Calculated properties

orthorhombic LiGeNO (space group Pca21), on the lattice of LiSiNO by HSE06@PBE → theoretical band gap 5.42 eV
orthorhombic BaSrCuO3 (space group Imm2) by SevenNet-l3i5 (machine-learned potential) (remark: without LO-TO splitting) → highest zone-center phonon frequency 481 cm⁻¹
cubic CoCr2O4 (space group Fd-3m) by rSCAN (remark: doubtful: a missing or small moment may come from starting with too little spin, or none) → theoretical band gap 0.00 eV [experiment: band gap 2.5 eV (single crystal, 10 K, optical conductivity onset from reflectivity)]
WO3 (space group P-421m) by GGA-PBE (remark: doubtful: the cell is unstable against strain in DFT) → elastic constant C11 170.7 GPa, elastic constant C12 189.9 GPa, elastic constant C13 122.7 GPa, elastic constant C33 177.1 GPa, elastic constant C44 58.00 GPa